CuCd(SeO$_3$)$_2$ (space group P2$_1$/c)
functional: MS2
lattice constant a: 7.486 Å
unit cell dimension b: 10.598 Å
c: 7.272 Å
β: 93.87 °

orthorhombic I (space group Cmce)
functional: HSE06+D3
lattice constant a: 7.130 Å
unit cell dimension b: 4.528 Å
c: 9.640 Å
measured: a = 4.78, c = 9.77 Å (on the paper's own axes)

CaZn2P2 (space group P-3m1)
functional: DFT-PBE
lattice constant a: 4.044 Å
c: 6.836 Å
measured: a = 4.038, c = 6.836 Å (CaAl2Si2 type, X-ray diffraction)

samarium niobium oxide (SmNbO$_4$) (space group C2/c)
functional: DFT-r2SCAN
lattice constant a: 7.204 Å
unit cell dimension b: 11.203 Å
c: 5.151 Å
β: 131.66 °
measured: b = 11.18 Å (powder XRD, on the paper's own axes)

CsB$_3$O$_5$ (space group P2$_1$2$_1$2$_1$)
functional: PBE0
lattice constant a: 5.999 Å
unit cell dimension b: 8.471 Å
c: 9.935 Å
measured: a = 6.213, b = 8.521, c = 9.17 Å (diffraction, on the paper's own axes)

A15 Mo$_3$Si
functional: r2SCANh
lattice constant a: 4.865 Å
measured: a = 4.893 Å (Cr3Si type)

TbPO4 (space group I41/amd)
functional: r2SCAN0
lattice constant a: 6.894 Å
c: 6.019 Å
measured: a = 6.941, c = 6.07 Å (diffraction)

thallium tantalum sulfide (Tl$_4$Ta$_2$S$_{11}$) (space group P$\bar{1}$)
functional: OFR2
lattice constant a: 7.803 Å
unit cell dimension b: 8.876 Å
c: 13.186 Å
unit-cell parameter α: 72.65 °
β: 89.04 °
γ: 85.56 °

full-Heusler Ru$_2$VSi
functional: vdW-DF3-opt2
lattice constant a: 5.902 Å

PrAs (space group Fm-3m)
functional: DFT-PBE
lattice constant a: 6.086 Å
measured: a = 6.01 Å (NaCl type, 298 K)

rock-salt SrTe (space group Fm$\bar{3}$m)
functional: r2SCANh
lattice constant a: 6.706 Å
measured: a = 6.66 Å (cF8)

Na$_2$SrGeS$_4$ (space group R3c)
functional: RPBE
lattice constant a: 24.378 Å
c: 7.128 Å
measured: a = 23.543, c = 6.946 Å (296 K, diffraction)